Simulation summary

trigonal InGaAsSb (space group #156) by PET-OMAD-S (machine-learned potential) -> volume 28.5 Å³/atom
trigonal In5AlAs2Sb4 (space group #156), S at the Sb position (site 3 of 4), site fraction 1/16 by PBE -> substitution energy -0.38 eV
rhombohedral MgHgSeTe (space group #160) by HSE06@PBE -> computed band gap 0.95 eV
tetragonal CuTi2S4 (space group #141), In at the Cu position, site fraction 1/4 by PBEsol -> density of states within about 0.4 eV of the Fermi level 0.561 states/eV per atom
orthorhombic Ga4P3As (space group #38) by PBEsol -> lattice constant a 3.883 Å, lattice constant b 7.767 Å, lattice constant c 10.98 Å, density 4.481 g/cm³, mean distance to the nearest neighbour 2.364 Å, mean distance from Ga to its 4 nearest neighbours 2.378 Å
monoclinic IrCoSi2(001) surface (space group #4), 9.2 Å slab by PET-OMAD-S (machine-learned potential) -> surface energy 1.66 J/m2
monoclinic HfZrNbS6 (space group #8), 2D slab, 1-layer by PBE+D3(BJ) -> cleavage energy 0.47 J/m2
MnP-type PdGe(010) surface (space group #62), 5.3 Å slab by optB86b-vdW (remark: doubtful) -> work function 4.62 eV
hexagonal GaTe (space group #194), 2D slab, 3-layer by PBE+D3(BJ) -> ionization energy 4.70 eV; vs experimental value: GaTe (C2/m): ionisation energy 4.95 eV
monoclinic InGaAlPAs2 (space group #6) by PET-MAD-S 1.6 (machine-learned potential) -> formation energy -0.48 eV/atom
monoclinic RbGeCl3(100) surface (space group #11), 21.9 Å slab by PBE -> computed smallest direct gap 3.744 eV; vs experimental value: bulk RbGeCl3 (P21/m): optical gap 3.9 eV (powder, UV-visible absorption edge)
monoclinic SiP (space group #12), 2D slab, 3-layer by rVV10 -> ionization energy 5.32 eV
TiSeS (space group P-3m1) by PBE+D3(BJ) -> density of states within about 0.4 eV of the Fermi level 0.297 states/eV per atom
BiSb3Se2Te4 (space group Cm), sheet, 1 layer by PBE+D3(BJ) -> cleavage energy 0.44 J/m2
trigonal ScInN2 (space group #156) by PBEsol -> elastic constant C33 93.55 GPa, elastic constant C44 67.69 GPa
SnSeS, 2D slab by PBE (remark: doubtful: it includes the strain energy of another functional's geometry) -> formation energy -0.36 eV/atom
monoclinic HfTiN2 (space group #5), neutral Hf vacancy (site 3 of 3), 36-atom cell, chemical potentials of the pure elements by r²SCAN (remark: doubtful) -> formation energy 2.10 eV
orthorhombic Cd2HgSSe2(100) surface (space group #44), 6.4 Å slab by PBEsol (remark: doubtful) -> shortest distance between two atoms 2.484 Å
GaTeCl, Sn at the Ga position in a sheet, site fraction 1/12 by r²SCAN -> substitution energy 1.40 eV
tetragonal SrAg2AlSb (space group #107) by PET-OMat-S (machine-learned potential) -> shear modulus (Hill average) 21.87 GPa, Young's modulus (Hill average) 57.38 GPa, elastic constant C11 79.84 GPa, elastic constant C12 26.83 GPa, elastic constant C13 43.05 GPa, elastic constant C33 74.03 GPa
1T-HfS2 (space group #164), 2D slab, 1-layer by HSE06 -> ionization energy 6.93 eV
trigonal Cs3As5O9 (space group #157), neutral O vacancy (2-fold site), cell size N_atoms = 34 by HSE06@PBE -> computed gap between filled and empty levels 2.279 eV
HfTiNi2Sn2 (space group Pmn21), (110) surface, 11.5 Å film by r²SCAN (remark: doubtful: the gap is so narrow that the bands may be crossed or inverted) -> computed smallest direct gap 0.123 eV
diamond-cubic Ge(001) surface, 8.6 Å film with H-terminated surfaces by PBE -> surface energy relative to the bulk and H2 molecules 0.617 J/m²